DFT results

crystal; symmetry; case; experiment; functional; remark; result
trigonal CrWCN; P3m1; point defect P_N, 1-in-9 replacement; -; LDA; -; DOS within ~0.4 eV of EF 0.506 states/eV per atom
Ag3AsO4; P-43n; -; band gap 1.55 eV (powder, diffuse reflectance); HSE06; doubtful; computed energy gap 1.2 eV
monoclinic Cd₂Zn₄S₃Se₃; Cm; -; -; v2-sregTM; -; "threshold energy for strong absorption (10 per micrometer) 3.034 eV; R at 589 nm 22.64 %; n(589 nm) 2.794; absorption index k at 589 nm 0.226; n(193 nm) 1.954; absorption index k at 193 nm 2.119"
tetragonal Ba₃In₂O₅Se; P4/mmm; point defect V_Ba⁰ (12-fold site), vs. pure elements, 33 atoms/cell; -; r2SCAN; -; formation energy E_f 8.1 eV
trigonal barium lanthanum aluminum germanide (BaLaAl₂Ge₂); P3̄m1; (112̄0) surface, 8.6 Å thick film; -; r2SCAN+SOC; -; E_vac − EF 3.6 eV
enargite-type copper selenophosphate; -; point defect Mo_P, 1-in-4 replacement; -; r2SCAN; -; "unit cell dimension a 7.704 Å; b-axis lattice constant 6.689 Å; c-axis lattice parameter 6.412 Å; average distance from the dopant site to its 4 nearest neighbors 2.394 Å; volume change per atom 1.244 %"
tetragonal strontium iridium cobalt silicide (Sr₂IrCoSi₂); P4̄m2; point defect Ru_Ir, 1-in-4 replacement; -; LDA; doubtful: it includes the strain energy of another functional's geometry; substitutional energy 0.6 eV
tetragonal intermetallic WFePd₆; P4/mmm; point defect V_Pd⁰ (next to 4 Fe and 8 Pd), 32 atoms per supercell; -; HSE06; -; "DOS within ~0.4 eV of EF 0.322 states/eV per atom; spin polarization near the Fermi level 16.52 %; net μ_spin per cell 17.21 μB; maximum spin magnetic moment on a single atom 3.675 μB"